Calculated properties

[DFT-r2SCAN] Zn2(C2H8N2)(HPO3)2 (space group P2_1/c, no. 14): cell volume per atom = 10 A^3/atom; vs expt.: volume 10.58 Å³/atom (293 K, diffraction)
[r2SCAN+rVV10] RbIn9As8Te2 (space group R3m, no. 160): cell volume per atom = 30 A^3/atom
[r2SCAN+rVV10] MgNi8Zn11Ge4 (space group Cm, no. 8): cell volume per atom = 13 A^3/atom
[DFT-r2SCAN] CaBi7V8O32 (space group P1, no. 1), spin polarization neglected: cell volume per atom = 13 A^3/atom
[r2SCAN+U] Mn4Ta2O9 (space group P-3c1): cell volume per atom = 12 A^3/atom
[r2SCAN+rVV10] LaTeCl (space group Pnma, no. 62): cell volume per atom = 28 A^3/atom
[r2SCAN+rVV10] Bi4Se3S3 (space group Pmc2_1, no. 26): cell volume per atom = 27 A^3/atom
[DFT-r2SCAN] Cs5InTa6F36 (space group P1, no. 1): cell volume per atom = 18 A^3/atom
[r2SCAN+rVV10] Ba3Cr4P4 (space group I4/mmm, no. 139): cell volume per atom = 24 A^3/atom
[DFT-r2SCAN] BaLa2BC2O (space group Cmcm): cell volume per atom = 18 A^3/atom
[r2SCAN+U] V2MoO7 (space group Pa-3, no. 205): cell volume per atom = 17 A^3/atom
[DFT-r2SCAN] NaNiAl2 (space group Cmcm, no. 63): cell volume per atom = 19 A^3/atom
[DFT-r2SCAN] Mo2TcGe3Si3 (space group Pnma, no. 62): cell volume per atom = 15 A^3/atom
[DFT-r2SCAN] Y5GaSiS3 (space group Cm): cell volume per atom = 23 A^3/atom
[DFT-r2SCAN] CdInO2 (space group R-3m, no. 166): cell volume per atom = 14 A^3/atom
[r2SCAN+rVV10] Rh5CuIn6 (space group Pmmn): cell volume per atom = 16 A^3/atom
[DFT-r2SCAN] Gd2VO2Se2 (space group C2/m): cell volume per atom = 18 A^3/atom
[HSEsol] La12OsMo11N36 (space group P1): cell volume per atom = 16 A^3/atom
[DFT-r2SCAN] Sc8C5 (space group C2/m, no. 12): cell volume per atom = 16 A^3/atom
[DFT-r2SCAN] Cs2RbLuH6 (space group I4/m, no. 87): cell volume per atom = 22 A^3/atom
[DFT-r2SCAN] Rb2VSe3 (space group C2/m, no. 12): cell volume per atom = 34 A^3/atom
[r2SCAN+rVV10] Y2NiSb2 (space group I-42d, no. 122): cell volume per atom = 25 A^3/atom
[DFT-HSE06] Be5Al6Ge5As16 (space group P-4, no. 81): cell volume per atom = 21 A^3/atom
[DFT-r2SCAN] ThNTe (space group P4/nmm): cell volume per atom = 24 A^3/atom